Calculated properties

PBEsol gives a (11-20) slab of MnN2Na2 [P-3m1, #164] (d_slab = 5.9 Å) (remark: doubtful) a DOS within ~0.2 eV of EF of 0.364 states/eV per atom, a spin polarization near EF of -43.07 % and a maximum spin magnetic moment on a single atom of 1.834 μ_B.
PBE predicts that a (111)-cut slab of MnNi3 (~8 Å thick, outermost Ni replaced by Pt) has a DOS within ~0.2 eV of EF of 2.187 states/eV per atom.
PBE gives a (001) slab of Ga2Ni3Sn2 [C2/m, #12] (d_slab = 14.7 Å) a DOS within ~0.2 eV of EF of 0.396 states/eV per atom.
PBEsol gives CN2Ta2W [Amm2, #38] a DOS within ~0.2 eV of EF of 0.086 states/eV per atom.
PBE predicts that a (10-10) slab of L11 CuPt (d_slab = 6.3 Å) has a DOS within ~0.2 eV of EF of 0.846 states/eV per atom.
PBE predicts that titanium mononitride has a DOS within ~0.2 eV of EF of 0.425 states/eV per atom and a mean magnitude of the group velocity on the Fermi surface of 7.023 10⁵ m/s.
Measurements on Mn3Sn (P63/mmc) find an ordered moment of 3 μB (hexagonal, AB-stacked breathing kagome, for Mn, neutron diffraction). PBE predicts that Mn3Sn [P6_3/mmc, #194] has a DOS within ~0.2 eV of EF of 0.863 states/eV per atom, a spin polarization near EF of -0.84 % and a maximum spin magnetic moment on a single atom of 1.737 μ_B.
PBE predicts that a (010) slab of Au4MnSc [C2/m, #12] (d_slab = 5.4 Å) has a DOS within ~0.2 eV of EF of 0.642 states/eV per atom, a spin polarization near EF of -9.53 % and a maximum spin magnetic moment on a single atom of 4.202 μ_B.
PW91 predicts that a (010) slab of MoSi8W3 [Cmmm, #65] (d_slab = 7.9 Å) has a DOS within ~0.2 eV of EF of 0.548 states/eV per atom.
PBE predicts that a (110) slab of triiron aluminide [Fm-3m, #225] (d_slab = 6.1 Å) has a DOS within ~0.2 eV of EF of 0.942 states/eV per atom, a spin polarization near EF of -50.77 % and a maximum spin magnetic moment on a single atom of 2.446 μ_B.
r2SCAN predicts that a (100) slab of LaNiSi [I4_1md, #109] (d_slab = 10.5 Å) has a DOS within ~0.2 eV of EF of 0.710 states/eV per atom.
revPBE predicts that a (10-10)-cut slab of Hg2Na (~14 Å thick, outermost Hg replaced by In) has a DOS within ~0.2 eV of EF of 0.477 states/eV per atom.